Computed values

Compound, Symmetry, System, Method, Result, experiment
ordered Sn0.25Si0.25Ge0.5, "Pmc21, no. 26", "aluminum replacing tin (site 2 of 2), 1 in every 8 substituted", r2SCAN, unit-cell edge length a 4.072 Å; lattice parameter b 8.237 Å; cell length c 11.67 Å; average bond length at the dopant site (4 nearest neighbors) 2.455 Å; change in average atomic volume -1.390 %, -
Mg2LaPt2, "I4/mmm, no. 139", -, r2SCAN, unit-cell edge length a 4.124 Å; cell length c 12.43 Å, -
ordered Cd0.5Zn0.5Te, "R3m, no. 160", -, PBEsol, unit-cell edge length a 4.431 Å; cell length c 87.44 Å, -
ordered Cd0.75Hg0.25S, "Amm2, no. 38", -, r2SCAN, unit-cell edge length a 4.174 Å; lattice parameter b 8.340 Å; cell length c 11.78 Å; crystal density 5.393 g cm⁻³; average nearest-neighbor distance 2.550 Å; average distance from S to its 4 nearest neighbors 2.554 Å, -
MnPd5Si, P4/mmm, -, r2SCAN, unit-cell edge length a 3.929 Å; cell length c 6.810 Å, -
K2SrCr2O8, "R-3m, no. 166", -, HSE06, unit-cell edge length a 5.702 Å; cell length c 21.11 Å; crystal density 3.333 g cm⁻³; average nearest-neighbor distance 1.856 Å; average distance from K to its 10 nearest neighbors 2.918 Å, "a = 5.678, c = 21.027 Å (298 K, powder X-ray diffraction)"
B2 ruthenium aluminide, "Pm-3m, no. 221", "palladium replacing aluminum, 1 in every 16 substituted", r2SCAN, unit-cell edge length a 2.989 Å; average bond length at the dopant site (8 nearest neighbors) 2.598 Å; change in average atomic volume 0.650 %, -
Heusler MnCo2Sn, -, "chromium replacing manganese, 1 in every 8 substituted", PBEsol, unit-cell edge length a 5.901 Å; average bond length at the dopant site (8 nearest neighbors) 2.551 Å; change in average atomic volume 0.052 %, -